At the PBEsol level, NaLiVO2 in Pm shows an average DOS within approximately ±0.4 eV of the Fermi level of 0.457 states/eV per atom and a largest local spin magnetic moment μ_spin of 1.674 μ_B.
At the LDA level, MgZnO2 in P3m1 (+3% biaxial strain in the (11-20) plane) shows an E_strained − E_unstrained of 10.86 meV per atom and a mean in-plane stress σ∥ (positive = tensile) of 5.330 GPa.
At the MACE-MPA-0 (machine-learned potential) level, HfZrNb2Si8 in Imm2 shows an incompressibility of 158 GPa.
At the rev-vdW-DF2 level, lead bromide (PbBr2) in Cmce (+0.5% biaxial strain in the (001) plane) shows a computed Eg (direct) of 2.483 eV. Experiment gives unstrained PbBr2 (Pnma) an optical gap of 3.93 eV (8 K, two-photon excitation spectroscopy).